Calculated properties

Pt2 Si1 (space group I4/mmm) | revPBE | formation energy: -0.71 eV atom⁻¹ [measured: formation enthalpy -190 kJ/mol (298.15 K, calorimetry)]
wurtzite CdS (space group P63mc) | PET-MAD (a learned potential that was trained on r²SCAN), at its own relaxed structure and not DFT's | formation energy: -0.80 eV atom⁻¹ [measured: formation enthalpy -34.6 kcal/mol (291 K)]
Cl5 Ta1 (space group C2/m) | r²SCAN | formation energy: -1.60 eV atom⁻¹ [measured: formation enthalpy -205.05 kcal/mol (298 K, chlorination calorimetry)]
B3 Ca4 Gd1 O10 (space group Cm) | BEEF-vdW | formation energy: -3.04 eV atom⁻¹